Calculated properties

According to r²SCAN, Zr4HfRu (space group P4/mmm) has an E_form of -0.2 eV/atom. At the LDA level, monoclinic CaZrGeO5 (space group No. 15) (remark: doubtful: it includes the strain energy of another functional's geometry) shows an E_form of -3.1 eV/atom. According to PET-OMAD-S (machine-learned potential), orthorhombic V2PdSi2 (space group No. 71) (lattice fixed to that of Ti2PdSi2) (remark: without LO-TO splitting) has a highest Γ-point phonon frequency of 490 cm^-1. At the SCAN level, hexagonal NaAlO2 (space group No. 194) shows a mean atomic volume of 11 Å^3/atom. According to GGA-PBEsol, ZnNiCu (space group Imma) has a D(E) averaged from about 0.2 eV below to about 0.2 eV above E_F of 0.568 states/eV per atom, a Hill shear modulus of 47.70 GPa, a Young's modulus (Voigt–Reuss–Hill average) of 129.5 GPa, a free-carrier plasma energy averaged over all directions of 5.699 eV, an orientationally averaged ρλ figure of merit of 8.095 10⁻¹⁶ Ω m² and a ν_VRH of 0.358. According to PET-OMat-S (machine-learned potential), monoclinic Si2GeC (space group No. 8) has a maximum zone-centre vibrational frequency of the computational cell of 739.2 cm^-1 and a mixing energy relative to SiC and SiGe in the P63mc structure of 245.6 meV per atom. According to vdW-DF, polar orthorhombic HfO2 (space group No. 29) (-2% [010] uniaxial strain) has a strain-induced change in total energy of 4.497 meV per atom and a uniaxial tensile stress (negative in compression) of -6.106 GPa. At the HSE level, La3BiO3 (space group C2/m) shows a mean atomic volume of 22 Å^3/atom. According to LDA, monoclinic TaAlSeCl4 (space group No. 5) (remark: doubtful: the gap is so narrow that the bands may be inverted) has a directionally averaged hole effective mass (harmonic mean) of 0.214 m_e. In experiments on NbTe2 (C2/m), the volume is 26.20 Å³/atom (diffraction). At the SCAN+rVV10 level, hexagonal NbTe2 (space group No. 194) shows a mean atomic volume of 26 Å^3/atom. At the r2SCAN+D3(BJ) level, rhombohedral MgSnBr6 (space group No. 148) shows a lowest q = 0 optical phonon frequency ν_opt (minus sign if imaginary) of 56.37 cm^-1, a direction-averaged optical dielectric constant of 4.518 and a static refractive index n(0) averaged over directions of 2.126. At the HSE level, rhombohedral Cd5SSe2Te2 (space group No. 160) shows an E_form of -0.5 eV/atom. At the HSE level, LaNiPdAs2 (space group I-4m2) (+1% biaxial strain in the (110) plane) shows a lowest q = 0 optical phonon frequency ν_opt (minus sign if imaginary) of 36.16 cm^-1. At the TASK level, tetragonal CdZn2SeTe2 (space group No. 119) shows a directionally averaged hole effective mass (harmonic mean) of 0.292 m_e. At the GGA-PBEsol level, rhombohedral BaSb2As2O11 (space group No. 166) (remark: without LO-TO splitting) shows a highest Γ-point phonon frequency of 1019 cm^-1. According to GGA-PBEsol, tetragonal Fe2CrCSn (space group No. 123) (under uniaxial strain of +3% in the [001] direction, other dimensions fixed) has a total magnetic moment per atom of 0.6 μB per atom.